Computed values

Calculations on CsRbThSnS4 in P2/m with GGA-PBEsol yield an average volume per atom of 29.7 Å³ per atom.

Calculations on CsBrF2 in R-3m (+1.5% biaxial strain parallel to (0001)) with GGA-PBEsol yield a strain energy of 0.786 meV per atom and a half-trace of the in-plane stress tensor (compression negative) of 0.351 GPa.

With N12, we obtain for GaAl2N2P in P2_1 (remark: doubtful) a harmonic mean of the directional hole effective masses of 0.567 m_0.

With RPA@r2SCAN, we obtain for Si2SeS3 in P-3m1 an enthalpy of mixing ΔH_mix from the P-3m1 end members SiS2 and SiSe2 of 25.76 meV per atom.

With r²SCAN, we obtain for PdNi3Si4 in Amm2 (-2% biaxial strain parallel to (100)) a near-Fermi-level density of states (DOS, window half-width ≈ 0.2 eV) of 0.250 states/eV per atom, a strain energy of 7.870 meV per atom and a half-trace of the in-plane stress tensor (compression negative) of -5.103 GPa.

Calculations on cubic SrNbO3 with MACE-MPA-0 (machine-learned potential) yield an average volume per atom of 13.6 Å³ per atom. As measured, SrNbO3 (Pnma) has a volume of 13.07 Å³/atom (diffraction).

Calculations on α-Ti in P63/mmc (-1.6% uniaxial strain along [1-100]) with GGA-PBEsol yield an electron-phonon coupling strength λ of 0.614 and a conduction-electron mean free path at room temperature of 2.627 nm. Measurements on unstrained Ti (P63/mmc) find an electron–phonon coupling constant of 0.38 (empirical, from tunnelling, Tc and specific heat).

With LDA, we obtain for VMo in Cmm2 (in the NbMo lattice) a calculated band gap of 0.00 eV.